First-principles data

* chalcopyrite LiInTe2, neutral Li self-interstitial, supercell size: 32 atoms, reference: pure elements: PET-OMat-S+D3(BJ) (machine-learned potential) ΔEf -0.94 eV
* ordered W0.5Mo0.5Te2 [C2/m, No. 12]: rev-vdW-DF2 (remark: doubtful) hole effective mass (harmonic mean over directions) 1.493 m0
* K6Si2O7 [P21/c], N substituting for O (site 3 of 4), 1 in 14: r2SCAN0 calculated electronic gap between occupied and empty levels 3.839 eV, net spin magnetization integrated over the cell 1 μB, max. atomic spin moment ms 0.541 μB
* TiO2-II [Pbcn], (001) surface, 9.8 Å film: DFT-PBEsol calculated bandgap 2.57 eV; vs experiment: TiO2 (Pbcn): band gap 3.18 eV (powder, nanostructure, valence-loss EELS and UV-VIS diffuse reflectance)
* CaZnF4 (010) surface [Cmmm, No. 65], t_film = 3.5 Å: DFT-PBEsol conduction band minimum below the vacuum level 2.92 eV
* K2PdF4 (001) surface [I4/mmm, No. 139], t_film = 6.4 Å: revPBE E_vac − EF 2.97 eV
* TiPS3 [R-3], sheet, 1 layer: optB86b-vdW (remark: doubtful) net magnetization 0.14 μ_B/atom
* bismuthinite (Bi2S3): DFT-r2SCAN static dielectric constant 63.8; vs experiment: static permittivity 100 (single crystal)
* Y3InP4 [Pm-3m], neutral Y-on-In antisite, 32-atom cell, from the pure elements: PET-OMAD-S (machine-learned potential) ΔEf -3.45 eV
* AgSnTeSe (11-20) surface [R3m, No. 160], t_film = 4.2 Å: WC E_vac − EF 4.98 eV
* InGaS2, sheet: LDA (VWN) calculated bandgap 1.97 eV
* LuPdIn [P-62m, No. 189], Sn incorporated on the In sublattice, 16.7% Sn doping: DFT-r2SCAN mean density of states in a window of roughly ±0.4 eV centred on EF 0.481 states/eV per atom
* LaTaN2F2 (110) surface [Cmc21, No. 36], t_film = 7.5 Å: DFT-PBE IP 4.93 eV
* ordered Hf0.5Ti0.5O2 (001) surface [P2/c, No. 13], t_film = 10.2 Å: DFT-HSE06 calculated direct band gap 3.666 eV
* PtNi3Si4 [Pm, No. 6]: DFT-PBEsol mean density of states in a window of roughly ±0.4 eV centred on EF 0.303 states/eV per atom
* ordered In0.5Ga0.5N [Cm, No. 8], Ge incorporated on the Ga sublattice (site 1 of 3), substitution level 1/9: SevenNet-0 (machine-learned potential) substitution energy E_sub 0.63 eV
* cubic InP [F-43m, No. 216]: DFT-PBE unit-cell edge length a 5.954 angstrom; vs experiment: a = 5.86 Å (single crystal, 300 K)
* ilmenite-type LiNbO3 [R-3, No. 148]: DFT-PBE unit-cell edge length a 5.242 angstrom, cell length c 14.43 angstrom, theoretical density 4.291 g/cm^3, avg. NN distance rNN 1.947 angstrom, minimum interatomic distance 1.893 angstrom; vs experiment: a = 5.212, c = 14.356 Å (diffraction); LiNbO3 (R3c): density 4.65 g/cm³ (congruent composition)
* Hf2TiC3 [P-3m1], neutral O interstitial, 24-atom cell, from the pure elements: DFT-r2SCAN (remark: doubtful) ΔEf 1.03 eV
* K2HCl (11-20) surface [R-3m, No. 166], t_film = 8.6 Å: DFT-r2SCAN calculated bandgap 3.59 eV
* TiMoN2 [P-3m1]: DFT (LDA) volume 9.4 Å3/atom
* InSb, (110) film, about 12 Å thick, with N for the outermost Sb: DFT-PBE E_vac − EF 4.02 eV
* ZnCd7Te8 [P3m1]: DFT-PBE hole effective mass (harmonic mean over directions) 0.201 m0
* TiSi, (100) slab, slab thickness of about 7 Å: DFT-PBEsol mean density of states in a window of roughly ±0.2 eV centred on EF 0.732 states/eV per atom
* Ag3In2BiO6 [C2/m, No. 12]: PBEsol0 calculated bandgap 3.65 eV
* WSeTe [P63mc]: PBE+D3(BJ) calculated direct band gap 1.385 eV
* PtSe2, 2D sheet: DFT-PBE IP 5.68 eV
* Fe2CoPt2Mn3 [C2/m, No. 12]: DFT-r2SCAN net magnetization 2.48 μ_B/atom
* NbW3C4 [Imm2, No. 44]: DFT-PBE unit-cell edge length a 2.948 angstrom, lattice constant b 11.43 angstrom, cell length c 5.121 angstrom, theoretical density 13.32 g/cm^3, avg. NN distance rNN 2.204 angstrom, minimum interatomic distance 2.185 angstrom
* PdNi4 [R-3m, No. 166]: MACE-MPA-0 (machine-learned potential) polycrystalline shear modulus in the Voigt-Reuss-Hill approximation 87.63 GPa, VRH-averaged elastic modulus E 229.8 GPa, single-crystal elastic constant C11 342.4 GPa, single-crystal elastic constant C12 150.8 GPa, single-crystal elastic constant C13 121.5 GPa, single-crystal elastic constant C33 354.9 GPa
* Nb2S5 (100) surface [C2, No. 5], t_film = 11.7 Å: HSE06+D3(BJ) conduction band minimum below the vacuum level 5.60 eV
* PdNiGe2 [Pmn21, No. 31]: DFT-PBE (remark: doubtful: it includes the strain energy of another functional's geometry) formation enthalpy -0.33 eV per atom